DFT results

According to HSE06, C13H9N3O2 (P21) has a calculated direct band gap of 2.79 eV and a calculated band gap with SOC of 2.74 eV.

At the r2SCAN+U+rVV10 level, monoclinic RbBiCrI6 (C2, no. 5) shows a calculated direct band gap of 1.25 eV and a calculated band gap with SOC of 1.11 eV.

At the HSE06 level, rhombohedral CaSc2HfO6 (R3, no. 146) shows a calculated direct band gap of 6.41 eV, a calculated band gap with SOC of 6.31 eV and a calculated direct band gap with SOC of 6.39 eV.

At the HSE06 level, Ba3Pu2MoO9 (P2/m) shows a calculated direct band gap of 0.53 eV.

At the HSE06 level, orthorhombic K2AuAs (Cmcm, no. 63) shows a calculated direct band gap of 1.58 eV, a calculated band gap with SOC of 1.44 eV and a calculated direct band gap with SOC of 1.48 eV.

At the HSE06 level, Ca4Ta6O19 (I23) shows a calculated direct band gap of 4.33 eV, a calculated band gap with SOC of 4.33 eV and a calculated direct band gap with SOC of 4.33 eV.

At the HSE06 level, Sr3LaCu4O8 (Pmc21) shows a calculated direct band gap of 2.56 eV.

At the HSE06 level, tetragonal Ca4BiPO (I4mm, no. 107) shows a calculated direct band gap of 1.90 eV, a calculated band gap with SOC of 1.27 eV and a calculated direct band gap with SOC of 1.41 eV.

At the HSE06 level, monoclinic Li3AgNp2S6 (C2/m, no. 12) shows a calculated direct band gap of 1.40 eV.

According to HSE06, SbH2Cl6 (C2/c) has a calculated direct band gap of 0.92 eV and a calculated band gap with SOC of 0.90 eV.

At the r2SCAN+rVV10 level, monoclinic Sc2Te3 (C2/c, no. 15) shows a calculated direct band gap of 0.57 eV and a calculated band gap with SOC of 0.00 eV.

According to HSE06, SrRu2O6 (P-31m) has a calculated direct band gap of 2.48 eV. In experiments on it, the band gap is 0.4 eV (single crystal, 10 K, Ru L3 RIXS).

At the HSE06 level, triclinic CsGeTaS5 (P-1, no. 2) shows a calculated direct band gap of 1.71 eV, a calculated band gap with SOC of 1.70 eV and a calculated direct band gap with SOC of 1.70 eV. Experimentally, CsGeTaS5 (triclinic) has a band gap of 1.99 eV.

According to HSE06, Rb2MnVS4 (Fddd) has a calculated direct band gap of 2.13 eV.

At the HSE06 level, monoclinic BaSb2O4 (C2/m, no. 12) shows a calculated direct band gap of 4.17 eV, a calculated band gap with SOC of 4.06 eV and a calculated direct band gap with SOC of 4.16 eV.

At the r2SCAN+rVV10 level, C3H5N7O2 (Cc) shows a calculated direct band gap of 3.48 eV.

At the HSE06 level, trigonal CsRbNpCl6 (P-31c, no. 163) shows a calculated direct band gap of 3.61 eV.

According to HSE06, rhombohedral CsAg2AlF6 (R-3, no. 148) has a calculated direct band gap of 4.63 eV, a calculated band gap with SOC of 4.52 eV and a calculated direct band gap with SOC of 4.52 eV.

According to HSE06, monoclinic Ba2AsN2 (C2/m, no. 12) has a calculated direct band gap of 1.26 eV.

According to GW (G0W0 from r2SCAN), orthorhombic MgSiN2 has a calculated direct band gap of 6.73 eV, a quasiparticle renormalization factor Z at the VBM of 0.80 and a renormalisation factor Z at the conduction-band minimum of 0.83. When MgSiN2 (Pna21) is measured, the smallest direct gap is 6.35 eV (film, optical transmittance).

At the HSE06 level, rhombohedral K3CeDy3Se8 (R-3m, no. 166) (remark: 4f levels left out) shows a calculated direct band gap of 2.04 eV.

At the r2SCAN+U+rVV10 level, trigonal MnHfBr6 (P-31c, no. 163) shows a calculated direct band gap of 3.15 eV and a calculated band gap with SOC of 3.02 eV.

According to HSE06, SrMg2BiSb (P3m1) has a calculated direct band gap of 1.60 eV, a calculated band gap with SOC of 0.84 eV and a calculated direct band gap with SOC of 1.09 eV.

At the HSE06 level, monoclinic Na2Fe(CO3)(PO4) (P2_1/m, no. 11) shows a calculated direct band gap of 3.60 eV.